Calculated properties

SG4 gives hexagonal LaPt₄Ag (P6̄m2) a lowest ω_opt(Γ) (< 0 if imaginary) of 12.37 cm-1.

HSE06 predicts that orthorhombic perovskite yttrium indate (under biaxial strain of -1.5% in the (001) plane) has a mean atomic volume of 12.7 Å3/atom. When unstrained YInO3 (P63cm) is measured, the volume is 13.86 Å³/atom (diffraction).

HSEsol predicts that ScAg2Zn3 (P6/mmm) (on the lattice of ScPd2Zn3) has a density of states N(E) averaged over approximately EF ± 0.2 eV of 0.345 states/eV per atom.

HISS gives Mg4SeTe3 (P-4m2) a theoretical VBM–CBM gap of 3.39 eV.

PBEsol predicts that tetragonal Na₄H₃F (I4/mmm) has a harmonic mean of the directional hole effective masses of 1.401 m₀, a G_VRH of 22.20 GPa, a VRH Young's modulus of 52.94 GPa, a C11 of 57.00 GPa and a C12 of 15.28 GPa.

r²SCAN+rVV10 predicts that monoclinic SnZr₂Se₃Te₃ (Cm) has a density of states N(E) averaged over approximately EF ± 0.2 eV of 0.231 states/eV per atom.

LDA predicts that LiAg2SbS4 (I-4) has a mean atomic volume of 21.8 Å3/atom.

PBEsol predicts that CsLiMnTe2 (I-4m2) (+1.6% biaxial strain in the (001) plane, other dimensions held) (remark: not the ground state) has a max. atomic spin moment ms of 4.361 Bohr magnetons, a total energy per atom referenced to zero strain of 2.604 meV atom⁻¹ and an average in-plane stress (tensile positive) of 0.812 GPa.

PBEsol gives tetragonal HfGeS (P4/nmm) a mean atomic volume of 16.9 Å3/atom. As measured, it has a volume of 17.25 Å³/atom (diffraction).

r2SCAN gives CoSb2-type iridium dinitride (+2.4% [010] uniaxial strain) a theoretical lowest direct bandgap of 1.157 eV.

MS0 predicts that tetragonal RhAg₄ (I4/m) (+1.2% [001] uniaxial strain) has a density of states N(E) averaged over approximately EF ± 0.2 eV of 0.489 states/eV per atom, a total energy per atom referenced to zero strain of 0.533 meV atom⁻¹ and an axial stress under uniaxial loading (tensile positive) of 0.998 GPa.

PBEsol predicts that CdMg2S2Se (Cmc21) has an effective mass of electrons of 0.21 m₀.